Calculations on a neutral Au-on-Cu antisite in AuCu2Zn (P4/mmm) (32-atom cell, from the pure elements) with PET-OMAD-S (machine-learned potential) yield an E_f of 0.04 eV.

With PBEsol, we obtain for an atomically thin sheet of W2S3Te (remark: doubtful) an EA of 4.23 eV.

With MACE-MPA-0 (machine-learned potential), we obtain for the (001) facet of orthorhombic PdNi2P (Cmcm) (13.0 Å film) a surface energy γ of 1.83 J/m^2.

With PBEsol, we obtain for β-LiSn a ΔE_f of -0.37 eV per atom. Experiment gives LiSn (ζ) a formation enthalpy of -70.2 kJ/mol.

Calculations on the neutral point defect v_In (next to 1 As and 3 P) in triclinic In2Al5P3As4 (P1) (42-atom cell) with HSEsol (remark: doubtful: a hybrid seldom loses a moment, so this one has probably kept a false state from its start) yield a theoretical maximum gap around the Fermi energy of 0.733 eV, a theoretical gap between the highest occupied and lowest unoccupied levels of 0.000 eV, a total spin magnetic moment of the cell of 0.000 μB and a maximum site-projected spin moment of 0.371 μB.

Calculations on the (100) facet of orthorhombic HfMoN2 (Pnma) (5.4 Å film) with BLYP yield a density of states within about 0.2 eV of the Fermi energy of 0.454 states/eV per atom.

With r2SCAN+rVV10, we obtain for Fe5Co4Ni (P4/m) a net magnetization of 2.33 μB/atom. When Fe5Co4Ni (alloy, Im-3m) is measured, the saturation moment per atom is 2.126 μB (300 K, VSM saturation at room temperature).

Calculations on orthorhombic HfVCo2Si2 (Pmn21) with r2SCAN yield a theoretical band gap of 0.00 eV.

Calculations on the (110) facet of tetragonal CdHgTe2 (I-42d) (13.8 Å film) with BLYP yield a theoretical band gap of 0.81 eV.

Calculations on tetragonal Li4NpO5 (I4/m) with PBEsol yield a net magnetization of 0.10 μB/atom.

With LDA, we obtain for the point defect Ga_Cd in monoclinic CdZn3Se4 (Cm) (1 in 4) a theoretical maximum gap around the Fermi energy of 0.548 eV and a theoretical gap between the highest occupied and lowest unoccupied levels of 0.000 eV. Experiment gives CdZn3Se4 (alloy, F-43m) a band gap of 2.46 eV (film, 15 K, photoluminescence).

Calculations on Co substituting for Pd (site 2 of 2) in VPd3Au12 (P4/mmm) (1 in 6) with r2SCAN yield a cell parameter a of 4.045 angstrom, a c of 16.44 angstrom, an average distance from the dopant site to its 12 nearest neighbors of 2.862 angstrom and a per-atom volume change ΔV/V_0 of -0.264 %.

Calculations on rhombohedral BiFeO3 with RS-DDH yield a theoretical maximum gap around the Fermi energy of 2.568 eV, a theoretical gap between the highest occupied and lowest unoccupied levels of 2.568 eV and a maximum site-projected spin moment of 4.004 μB. Experimentally, it has an ordered moment of 4.11 μB (rhombohedrally distorted perovskite, single crystal, for Fe).

Calculations on cubic WCrFeAl (F-43m) with HSEsol yield a net magnetization of 0.25 μB/atom.

With r2SCAN, we obtain for the (10-10) facet of hexagonal CrGe (P6/mmm) (5.7 Å film) (remark: doubtful) a work function of 4.27 eV.

With r2SCAN, we obtain for a neutral Ag vacancy in CaAg2AlS4 (I-42m) (32-atom cell, from the pure elements) an E_f of 0.76 eV.